Simulation summary

* Ni2TlSe2 (I4/mmm): PBEsol density of states within about 0.2 eV of the Fermi level 0.924 states/eV per atom, Drude plasma energy (mean over directions) 4.066 eV, Drude plasma energy (in the basal plane) 4.473 eV, Drude plasma energy (along c) 3.098 eV, resistivity times mean free path, ρλ (mean over directions) 11.54 10⁻¹⁶ Ω m², resistivity times mean free path, ρλ (in the basal plane) 9.692 10⁻¹⁶ Ω m²; vs experimental value: plasma energy = 4.51 eV (roughly, in the basal plane, with narrow and broad Drude terms together, at 300 K, by optical reflectance, on a single crystal), plasma energy = 4.51 eV (single crystal, in the basal plane, 300 K, reflectance)
* Lu2ScAlO6 (I4/m): MACE-MPA-0 (machine-learned potential) lowest optical phonon at the zone centre (negative if imaginary) -236.6 cm⁻¹
* GaAlO3 (R3c): PBEsol volume 9.1 Å³ per atom
* GaAlNP (Cm): r2SCAN+D3(BJ) theoretical smallest direct gap 0.686 eV
* monoclinic Hf1 N3 Zr2 (No. 12): PBEsol volume 11.6 Å³ per atom
* monoclinic Li1 Mn1 Se1 Te1 (No. 8), -3% strain applied along the [100] axis: PBE magnetic moment 0.00 μB per atom
* TaSiCSn (P3m1): MACE-MPA-0 (machine-learned potential) (remark: without LO-TO splitting) highest zone-center phonon 702 cm⁻¹
* tetragonal Na3 Nb1 O8 (No. 121): MACE-MPA-0 (machine-learned potential) lowest optical phonon at the zone centre (negative if imaginary) -33.09 cm⁻¹
* trigonal Ba2 K1 Nb3 O9 (No. 164): PBEsol volume 13.2 Å³ per atom
* monoclinic ordered In0.5Ga0.5As (No. 8), +2.4% strain applied along the [010] axis: PW91 (remark: doubtful: the gap is so narrow that the bands may be crossed or inverted) theoretical smallest direct gap 0.059 eV; vs experimental value: In0.5Ga0.5As (alloy, F-43m): band gap = 0.72 eV (polycrystal, 300 K, direct, n = 5e16 to 2.5e18 cm-3, photoconductivity)
* rhombohedral ordered InP0.8Sb0.2 (No. 160), -1% (0001) biaxial strain: PET-OMat-S (machine-learned potential) volume 27.9 Å³ per atom
* tetragonal B1 Ga1 P2 (No. 115), (001) in-plane biaxial strain of -3%, no out-of-plane cell relaxation: PET-MAD-S 1.6 (machine-learned potential) energy relative to the unstrained cell 25.38 meV/atom, mean in-plane stress, positive in tension -9.295 GPa
* tetragonal O6 Sn1 Sr2 Ti1 (No. 123), 2.5 GPa: PBEsol (remark: doubtful) electron effective mass 1.73 electron masses
* orthorhombic Ba1 Ca1 O6 Ti2 (No. 44), -1% (001) biaxial strain: PBEsol (remark: doubtful) hole mass (harmonic mean over directions) 1.464 m_e
* B2 RbBr, +0.75% strain applied along the [110] axis: PW91 electron effective mass 0.31 electron masses
* Li4CuCoO4 (P2/m), +1% biaxial strain in the (001) plane, other dimensions held: RPBE magnetic moment 0.12 μB per atom